Calculated properties

DFT (r2SCAN) gives orthorhombic RuRhSb2 in #26 an atomic volume of 19 Å³ per atom.

r²SCAN+rVV10 gives orthorhombic MgSiTe3 in #43 an atomic volume of 32 Å³ per atom.

r²SCAN+rVV10 gives rhombohedral Rb4PbBr6 in #167 an atomic volume of 37 Å³ per atom. In the lab, it shows a volume of 38.41 Å³/atom (diffraction).

DFT (r2SCAN) predicts that orthorhombic RbHgScTe3 in #63 has an atomic volume of 34 Å³ per atom.

r²SCAN+rVV10 predicts that KSr2SbTe4 in C2/m has an atomic volume of 36 Å³ per atom.

DFT (r2SCAN) predicts that tetragonal Ba2Sr2Sb2O in #139 has an atomic volume of 33 Å³ per atom.

r²SCAN+rVV10 predicts that beta-lithium phosphate has an atomic volume of 9 Å³ per atom. When it is measured, the volume is 9.72 Å³/atom (diffraction).

DFT (r2SCAN) predicts that rhombohedral YMg3Bi3 in #160 has an atomic volume of 31 Å³ per atom.

DFT (r2SCAN) gives cubic Lu2NiIr in #225 an atomic volume of 18 Å³ per atom.

r²SCAN+rVV10 gives tetragonal Cs2TlBiBr6 in #83 an atomic volume of 40 Å³ per atom.

r²SCAN+rVV10 predicts that Hg3Te2S in Imm2 has an atomic volume of 31 Å³ per atom.

DFT (r2SCAN) predicts that ZrSiS in R-3m has an atomic volume of 21 Å³ per atom. Experimentally, ZrSiS (P4/nmm) has a volume of 16.86 Å³/atom (diffraction).